Calculations on SnSiO4 [P2] with LDA yield an electron effective mass of 0.48 electron masses.
Calculations on Fe5CoPtNi [P4/mmm] (+1.6% uniaxial strain along [010], other dimensions held) with PBE yield a density of states within about 0.2 eV of the Fermi level of 0.965 states/eV per atom, a spin polarisation near the Fermi level of -54.12 % and a largest spin moment on one atom of 2.674 μB.
Calculations on trigonal Mg₂STe [P3m1] with mBJ yield a calculated band gap of 2.70 eV.
Calculations on In8AsPSb6 [Imm2] (-0.75% uniaxial strain along [100]) with PBE yield an energy relative to the unstrained cell of 0.343 meV/atom and a uniaxial stress, positive in tension of -0.424 GPa.
Calculations on cubic calcium sulfate (CaSO₄) [F4̄3m] with PBEsol+D3 yield an electron effective mass of 0.70 electron masses.
Calculations on rhombohedral vanadium sesquioxide with PBE yield a magnetic moment of 0.44 μB per atom.
Calculations on trigonal Zn₄S₃Se [P3m1] (-1% biaxial strain parallel to (0001)) with PBE yield a volume of 20.7 Å³ per atom.
With PBEsol, we obtain for cubic Si₅Ge₃ [P4̄3m] a lowest optical phonon at the zone centre (negative if imaginary) of 92.71 cm⁻¹.
With WC, we obtain for rhombohedral NaBiO₂ [R3̄m] an electron effective mass of 0.32 electron masses.
With PET-OMAD-S+D3(BJ) (machine-learned potential), we obtain for rhombohedral GaAlP₂ [R3m] (lattice parameters set to GaAlAs₂ values) (remark: without LO-TO splitting) a highest zone-center phonon of 386 cm⁻¹.
With PBEsol+D3, we obtain for tetragonal KCsClI [P4/mmm] (external pressure of 1 GPa) a volume of 41.6 Å³ per atom.
Calculations on tetragonal CuMnSb [I4̄m2] with PBEsol yield a lattice constant a of 4.241 Å, a lattice constant c of 5.936 Å, a density of 7.473 g/cm³ and a mean distance to the nearest neighbour of 2.588 Å.
With WC, we obtain for trigonal Ru₂Rh₃Co₃ [P3m1] (+3% biaxial strain parallel to (0001)) a density of states within about 0.2 eV of the Fermi level of 1.298 states/eV per atom, a spin polarisation near the Fermi level of -22.36 % and a largest spin moment on one atom of 1.859 μB.
With optB88-vdW, we obtain for hexagonal LaNi₄Ga [P6̄m2] a density of states within about 0.2 eV of the Fermi level of 0.587 states/eV per atom.
Calculations on monoclinic ZrSnTe₄ [P2/m] (+3% [001] uniaxial strain) with PBE+D3(BJ) yield a longest distance from Te to its first shell of neighbours of 3.075 Å and a mean transverse strain of -0.991 %.
Calculations on Ga5AsSb4 [P4/mmm] with r2SCAN yield a formation energy of 0.26 eV per atom.
Calculations on Ti5V3Si8 [Cmmm] (+3% uniaxial strain along [001]) with r2SCAN yield a longest distance from Si to its first shell of neighbours of 2.841 Å.
Calculations on FeCo2Mn [Pmmm] with PET-OMat-S (machine-learned potential) yield a volume of 10.6 Å³ per atom.
With r2SCAN, we obtain for rhombohedral Bi [R-3m] (-1% biaxial strain in the (0001) plane) (remark: without LO-TO splitting) a highest zone-center phonon of 117 cm⁻¹. In the lab, unstrained Bi (rhombohedral, R-3m) shows a highest zone-centre phonon of 90 cm⁻¹ (single crystal, 300 K, Raman scattering).
Calculations on monoclinic Si₂CO₆ [C2] (external pressure of 4 GPa) with HSE06@PBE yield a calculated smallest direct gap of 8.891 eV.
Calculations on BaLuMn2O5 [P4/nmm] with PBE+U yield a volume of 13.3 Å³ per atom.
With PET-OMat-S (machine-learned potential), we obtain for AgInCuSn [Pm] a volume of 21.1 Å³ per atom.
With PBE, we obtain for rhombohedral SnGeS₂ [R3̄m] a volume of 22.5 Å³ per atom.
With rigid-ion Morse (force field), we obtain for trigonal MnZn₅O₆ [P3m1] (+1.5% [112̄0] uniaxial strain) a volume of 12.0 Å³ per atom.
With PBEsol, we obtain for a freestanding sheet of HfZrS₄ a lattice constant a of 3.616 Å, a lattice constant b of 12.51 Å, a mean distance to the nearest neighbour of 2.536 Å, a height between the outermost atoms of 2.907 Å, a shortest distance from S to its first shell of neighbours of 2.530 Å and a longest distance from S to its first shell of neighbours of 2.550 Å.
With r2SCAN, we obtain for hexagonal indium nitride (InN) [P6̄m2] a volume of 13.1 Å³ per atom. As measured, InN (P63mc) has a volume of 15.39 Å³/atom (diffraction).
Calculations on Cd2SSe [Cm] with SCAN yield a hole mass (harmonic mean over directions) of 0.344 m_e.
Calculations on YSc2Ga3N6 [C2/m] with PBEsol yield a formation energy of -0.95 eV per atom.
With optB88-vdW, we obtain for monoclinic lutetium stannate (Lu₂Sn₂O₇) [C2/m] an electron effective mass of 0.39 electron masses.
Calculations on orthorhombic CuSnO₂ [Imma] with LDA yield a density of states within about 0.2 eV of the Fermi level of 0.525 states/eV per atom and a largest spin moment on one atom of 0.000 μB.
Calculations on trigonal AuCuAl₂ [P3̄m1] with r2SCAN yield a calculated band gap of 0.00 eV.
With LDA, we obtain for wurtzite zinc oxide (remark: without LO-TO splitting) a highest zone-center phonon of 555 cm⁻¹. Experimentally, it has a highest zone-centre phonon of 551.7 cm⁻¹ (single crystal, 10 K, inelastic neutron scattering).